Formula, Space group, Case, experiment, Theory, Remark, Result
GeSi₂N₄, P2₁/m, -, -, r2SCAN meta-GGA, -, calculated widest gap near the Fermi level 4.288 eV; calculated gap between filled and empty levels 4.288 eV
BiCuSeO, P4/nmm, -, band gap 0.82 eV (ZrSiCuAs type), DFT (PBE), -, calculated widest gap near the Fermi level 0.276 eV; calculated gap between filled and empty levels 0.276 eV
ordered Ge₀.₅Si₀.₅SSe, P1, "Br on the Se site, sublattice concentration 1/12", -, HSE06@PBE, doubtful, calculated widest gap near the Fermi level 0.898 eV
gamma-Ge3N4, Fd-3m, -, -, PBE0@PBE, -, calculated widest gap near the Fermi level 4.032 eV; calculated gap between filled and empty levels 4.032 eV
CdZn₂O₃, P3m1, "Sn on the Cd site, sublattice concentration 1/4", -, HSE06@PBE, -, calculated widest gap near the Fermi level 1.037 eV; calculated gap between filled and empty levels 1.037 eV
Mg3Zn2O5, R-3m, -, -, PBE+D3(BJ), -, calculated widest gap near the Fermi level 2.438 eV; calculated gap between filled and empty levels 2.438 eV
monoclinic sodium hydroxide, -, "neutral O vacancy, 24-atom simulation cell", -, PBE0, -, calculated widest gap near the Fermi level 5.639 eV; calculated gap between filled and empty levels 5.639 eV
ordered Hf₀.₇₅Zr₀.₂₅O₂, P4̄2m, "neutral Zr-on-Hf antisite defect (site 2 of 2), 24-atom simulation cell", -, HSE06@PBE, -, calculated widest gap near the Fermi level 6.317 eV; calculated gap between filled and empty levels 6.317 eV
ordered Ge₀.₅Si₀.₅O₂, P4̄2₁m, "neutral H interstitial defect, 24-atom simulation cell", -, MS2, -, calculated widest gap near the Fermi level 3.343 eV; calculated gap between filled and empty levels 0.000 eV
La2TiBiO6, R3, -, -, r2SCAN meta-GGA, -, calculated widest gap near the Fermi level 1.437 eV; calculated gap between filled and empty levels 0.971 eV
ordered GaP₀.₅As₀.₅, P4̄m2, "neutral P vacancy, 32-atom simulation cell", "undoped GaP0.5As0.5 (alloy, F-43m): band gap 2.0 eV (300 K)", rSCAN, -, calculated widest gap near the Fermi level 0.227 eV; calculated gap between filled and empty levels 0.000 eV
SnSi₅C₆, P3m1, "neutral C-on-Si antisite defect (site 4 of 5), 36-atom simulation cell", -, HSE06@PBE, -, calculated widest gap near the Fermi level 1.423 eV; calculated gap between filled and empty levels 1.423 eV
MgZn2O3, P3m1, -, "MgZn2O3 (alloy, P63mc): band gap 3.99 eV (film, optical transmission)", HSE06@PBE, -, calculated widest gap near the Fermi level 2.979 eV; calculated gap between filled and empty levels 2.979 eV
BiSbSeTe₂, -, "neutral Sb vacancy in a sheet, 35-atom simulation cell", -, DFT (PBEsol), -, calculated widest gap near the Fermi level 0.903 eV; calculated gap between filled and empty levels 0.000 eV
ZrTi3O8, Cm, "neutral O interstitial, 48-atom cell", -, PBEsol0, -, calculated widest gap near the Fermi level 4.687 eV; calculated gap between filled and empty levels 4.687 eV
AuScO2, R-3m, "Pb substituting for Sc, 1 in 7", -, r2SCAN meta-GGA, -, calculated widest gap near the Fermi level 2.639 eV; calculated gap between filled and empty levels 0.000 eV
half-Heusler ScAuSn, F4̄3m, "Sb on the Sn site, sublattice concentration 1/8", -, r2SCAN meta-GGA, -, calculated widest gap near the Fermi level 0.229 eV; calculated gap between filled and empty levels 0.000 eV
Bi3SbTe6, -, "Sn substituting for Bi (site 2 of 3) in a sheet, 1 in 6", -, HSE06 hybrid DFT, -, calculated widest gap near the Fermi level 0.626 eV; calculated gap between filled and empty levels 0.000 eV
scandium oxysulfide (Sc₂O₂S), P6₃/mmc, "neutral Sc vacancy, 30-atom simulation cell", -, DFT (PBEsol), -, calculated widest gap near the Fermi level 1.996 eV; calculated gap between filled and empty levels 0.000 eV
BiSb₃Se₂Te₄, -, "neutral Sb-on-Se antisite defect (next to 1 Bi and 5 Sb) in a sheet, 20-atom simulation cell", -, LAK, "doubtful: the moment doesn't fit the electron count, so bands are partly filled on this k-mesh", calculated widest gap near the Fermi level 0.476 eV; calculated gap between filled and empty levels 0.000 eV
ordered In₀.₇₅Al₀.₂₅P₀.₂₅As₀.₇₅, R3m, "Mg on the In site (next to 3 As and 1 P), 8.33% Mg doping", -, DFT-LDA, -, calculated widest gap near the Fermi level 0.359 eV; calculated gap between filled and empty levels 0.000 eV
Sc3InGaN5, Cm, -, -, DFT-LDA, -, calculated widest gap near the Fermi level 0.963 eV; calculated gap between filled and empty levels 0.963 eV
ordered Mg₀.₅Zn₀.₅O, P3m1, -, "Mg0.5Zn0.5O (alloy, P63mc): band gap 4.5 eV (film)", PBE0, -, calculated widest gap near the Fermi level 4.857 eV; calculated gap between filled and empty levels 4.857 eV
LiAgCl₂, I4₁/amd, "K on the Ag site, sublattice concentration 1/8", -, DFT-LDA, -, calculated widest gap near the Fermi level 1.478 eV; calculated gap between filled and empty levels 1.478 eV
Mg₅ZnO₆, C2/m, "N on the O site (next to 4 Mg and 2 Zn), sublattice concentration 1/12", -, PBE0, -, calculated widest gap near the Fermi level 3.102 eV; calculated gap between filled and empty levels 0.000 eV; net spin moment of the cell 1 μB; largest spin moment on one atom 0.491 μB
ordered Ga₀.₅Al₀.₅N, P3m1, "neutral Ga vacancy (site 2 of 2), 32-atom simulation cell", -, HSEsol, doubtful, calculated widest gap near the Fermi level 1.002 eV
ordered PbS₀.₂₅Se₀.₂₅Te₀.₅, Pmm2, "neutral S-on-Se antisite defect, 32-atom simulation cell", -, r2SCAN meta-GGA, -, calculated widest gap near the Fermi level 0.691 eV; calculated gap between filled and empty levels 0.691 eV
ordered PbS₀.₅Se₀.₅, R3̄m, "neutral Se vacancy, 28-atom simulation cell", "undoped PbS0.5Se0.5 (alloy, Fm-3m): band gap 0.33 eV (300 K)", DFT (PBE), -, calculated widest gap near the Fermi level 0.490 eV; calculated gap between filled and empty levels 0.490 eV
ordered Al₀.₅InGa₀.₅O₃, P6̄m2, -, -, r2SCAN meta-GGA, -, calculated widest gap near the Fermi level 2.208 eV; calculated gap between filled and empty levels 2.208 eV
GaAl₂As₃, P3m1, "Te on the As site (next to 1 Al and 3 Ga), sublattice concentration 1/12", -, DFT (PBEsol), -, calculated widest gap near the Fermi level 0.997 eV; calculated gap between filled and empty levels 0.000 eV
zinc-blende CdTe, F-43m, -, band gap 1.44 eV (298 K), HSE06+D3(BJ), -, calculated widest gap near the Fermi level 1.422 eV; calculated gap between filled and empty levels 1.422 eV
MnCr2O4, I41md, -, "MnCr2O4 (Fd-3m): band gap 2.5 eV (single crystal, 10 K, optical conductivity onset from reflectivity)", DFT-LDA, -, calculated widest gap near the Fermi level 0.766 eV; calculated gap between filled and empty levels 0.766 eV